Calculated properties

MnIr3Al2 [P-3m1] (spins parallel) was studied in N12, where its net magnetization equals 0.7 μB per atom.

HfZrTi2V2Ru2 [P-4m2] was studied in r2SCAN+D3(BJ), where its net magnetization equals 0.0 μB per atom.

Co3PdNi2 [P2/m] was studied in DFT (LDA), where its net magnetization equals 1.1 μB per atom.

Fe5Al3 [Cmmm] (-1.5% uniaxial strain along [001]) was studied in DFT (LDA), where its net magnetization equals 0.4 μB per atom.

Mn2CuIn [F-43m] was studied in DFT-PBEsol, where its net magnetization equals 0.1 μB per atom.

Within DFT-r2SCAN, KNaMnCl6 [C2] (spins 120° spiral) is found to have a net magnetization of 0.0 μB per atom.

Within DFT-r2SCAN, LiCu2F4 [Fd-3m] (on the lattice of LiAg2F4) is found to have a net magnetization of 0.1 μB per atom.

Within MVS, ScMnRh2 [P4/mmm] is found to have a net magnetization of 1.2 μB per atom.

Cu3Nb2S8 [P-3m1] (on the lattice of Pd3Nb2S8) was studied in DFT (LDA), where its net magnetization equals 0.0 μB per atom.

Within DFT (LDA), MnPd4CuGa2 [P4/mmm] (at 6 GPa) is found to have a net magnetization of 0.0 μB per atom.

V2Cr2Al5 [Immm] (+2% biaxial strain in the (001) plane, other dimensions held) was studied in DFT-PBEsol, where its net magnetization equals 0.2 μB per atom.

CoNi3 [P-6m2] was studied in DFT (LDA), where its net magnetization equals 0.9 μB per atom. As measured, CoNi3 (alloy, Fm-3m) has a saturation moment per atom of 0.9625 μB (magnetic induction).

Within OFR2, USn [P4/mmm] (remark: doubtful: it relaxed to a cell whose proportions differ from the given one's by over 8%) is found to have a net magnetization of 1.6 μB per atom.

PtFeCo6 [Cmmm] was studied in HSE03, where its net magnetization equals 2.0 μB per atom.

Within LDA (VWN), VSe [P63/mmc] (+2.4% uniaxial strain along [1-100]) (remark: not the ground state) is found to have a net magnetization of 1.2 μB per atom.

IrCo2NiGa4 [R-3m] was studied in DFT-PBEsol, where its net magnetization equals 0.2 μB per atom.

Within DFT-HSE06, In2VF6 [C2/m] (spins ferromagnetic) is found to have a net magnetization of 0.1 μB per atom.

Within DFT (LDA), NpFe2Si2 [I4/mmm] (+3% biaxial strain in the (001) plane) is found to have a net magnetization of 0.5 μB per atom.

Ni5Co2Sn [I4/mmm] was studied in DFT (LDA), where its net magnetization equals 0.6 μB per atom.

Y3Co2Zn [P4/mmm] was studied in LDA+U, where its net magnetization equals 0.0 μB per atom.

Within SCAN, Hf2TiVO8 [Pmm2] is found to have a net magnetization of 0.1 μB per atom.

CMn2 [C2/m] (spins 90° spiral) was studied in DFT-PBEsol, where its net magnetization equals 0.0 μB per atom.

L12 FePd3 [Pm-3m] was studied in HISS (remark: doubtful: the run may have ended in a false, metastable or unconverged electronic or spin state), where its net magnetization equals 1.2 μB per atom. In the lab, FePd3 (Pm-3m) shows a saturation moment per atom of 1 μB (Cu3Au type, approximate value).

Within rev-vdW-DF2, W3VSe8 [P-6m2] (+1.6% biaxial strain in the (10-10) plane) is found to have a net magnetization of 0.1 μB per atom.